We ran GGA-PBEsol on HfReIr2Co2Al2 (space group P-4m2) and found that its density of states within about 0.2 eV of the Fermi level is 0.783 states/eV per atom, its spin polarisation near the Fermi level is 16.38 % and its largest spin moment on one atom is 0.287 μB. When In3PtSn2Sr3 (space group P-62m, hexagonal) is calculated with HSE, the theoretical band gap is 0.00 eV. We ran r²SCAN on Cr4BC (space group P4/mbm) and found that its volume is 9.0 Å³ per atom. When Al7As4Sb3 (space group R3) (+2.4% uniaxial strain along [0001], other dimensions held) is calculated with HSE, the mean electron mass is 0.32 electron masses. We ran HISS on Ta2Ti2W3 (space group R-3m, rhombohedral) and found that its volume is 16.4 Å³ per atom. We ran r²SCAN on Si3Y4 (space group I-43d, cubic) (at 1.5 GPa) and found that its reflectance at 589 nm is 48.02 %, its refractive index at 589 nm is 2.908, its extinction coefficient at 589 nm is 2.665, its refractive index at 193 nm is 1.772 and its extinction coefficient at 193 nm is 2.067. When nitrogen (space group P-1, triclinic) (at 3 GPa) is calculated with HSE06+D3(BJ), the theoretical band gap is 8.36 eV. Measurements on N2 (Pa-3) find an optical gap of 8.5 eV (film, 6 K, VUV absorption). We ran PET-OMat-S (machine-learned potential) on Ni2PdPt2Ru (space group I-4m2, tetragonal) and found that its volume is 13.7 Å³ per atom. We ran GGA-PBEsol on M-type lutetium tantalate (+1% biaxial strain in the (100) plane) and found that its volume is 11.9 Å³ per atom. Experiment gives unstrained LuTaO4 (P2/c) a volume of 11.92 Å³/atom (diffraction). We ran PBEsol+SOC on Ni4Ti (space group R-3m, rhombohedral) (remark: doubtful) and found that its net moment is 0.27 μB per atom. When Al2OTe2 (space group Imm2, orthorhombic) is calculated with HSEsol, the theoretical smallest direct gap is 3.243 eV and the hole mass (harmonic mean over directions) is 1.227 m_e. When L10 CoPt is calculated with PBEsol+SOC, the density of states within about 0.2 eV of the Fermi level is 1.158 states/eV per atom, the largest spin moment on one atom is 1.792 μB and the largest orbital moment on one atom, in size is 0.088 μB. Experiment gives it an ordered moment of 1.7 μB (for Co, on a powder).